First-principles data

| compound | symmetry | system | measured | theory | volume [Å³ per atom] |
|---|---|---|---|---|---|
| IrNiSb | P4/nmm, no. 129 | - | - | HSE06 | 15.2 |
| Al2Ru3Ti | Cmmm, no. 65 | - | - | rev-vdW-DF2 | 13.9 |
| GeScTe3 | P-31m, no. 162 | - | - | r²SCAN+D3(BJ) | 31.1 |
| AgCuIn2Se4 | I-42m, no. 121 | - | - | LDA | 25.1 |
| Pb6S5 | C2/m, no. 12 | +2% biaxial strain in the (001) plane | - | r2SCAN | 28.2 |
| ordered Ba0.2Sr0.8 | R-3m, no. 166 | - | - | HSE06 | 58.7 |
| PtNiTe4 | C2/m | - | - | r²SCAN+D3(BJ) | 23.7 |
| Y2Ge2O7 | C2/m | - | Y2Ge2O7 (P43212): volume = 13.01 Å³/atom (295 K, diffraction) | LDA | 13.4 |